trigonal K5Li2Sr2Te3 in P-3m1
functional: PBEsol
average volume per atom: 46 Å³ per atom

hexagonal MgZnO2 in P-6m2
functional: r2SCAN
average volume per atom: 11 Å³ per atom

monoclinic CaLaWO4F3 in Cc
functional: PBEsol
average volume per atom: 13 Å³ per atom

Y4Al2O9 in P21/c
functional: r2SCAN
average volume per atom: 14 Å³ per atom
experiment: volume 13.60 Å³/atom (293 K, diffraction)

triclinic SnSO4 in P-1
functional: r2SCAN+rVV10
average volume per atom: 14 Å³ per atom
experiment: SnSO4 (Pnma): volume 13.87 Å³/atom (diffraction)

tetragonal LiBe2AlS4 in I-4
functional: r2SCAN
average volume per atom: 17 Å³ per atom

Ba2BiAlS5 in Pnma
functional: r2SCAN
average volume per atom: 28 Å³ per atom

CuTaS2 in R3m
functional: r2SCAN
average volume per atom: 16 Å³ per atom